DFT results

## monoclinic Ga2S3 (Cc)
r2SCAN results
length of lattice vector a: 11.23 Å
cell length b: 6.449 Å
cell parameter along the c axis: 7.057 Å
density: 3.574 g cm⁻³
angle between the a and c axes of the conventional cell: 121.1 deg
experimental value: a = 11.117 Å (monoclinic ordered metal-deficient zinc blende, Cc setting, powder XRD, on the paper's own axes), density = 3.6 g/cm³

## CdHg2S2Se (Cmc2_1, no. 36)
r2SCAN results
length of lattice vector a: 12.71 Å
cell length b: 7.343 Å
cell parameter along the c axis: 6.925 Å
density: 6.746 g cm⁻³
average distance from each atom to its closest neighbor: 2.570 Å

## C2SiTi (P3m1, no. 156)
HSE06 results
length of lattice vector a: 3.229 Å
cell parameter along the c axis: 5.099 Å
density: 3.605 g cm⁻³
average distance from each atom to its closest neighbor: 1.911 Å
smallest first-neighbour distance of carbon: 1.875 Å
first-shell C bond distance (max.): 2.099 Å

## Ge2Ni3Pd3Si (P-62m, no. 189)
r2SCAN results
length of lattice vector a: 6.211 Å
cell parameter along the c axis: 3.515 Å
density: 9.455 g cm⁻³
average distance from each atom to its closest neighbor: 2.381 Å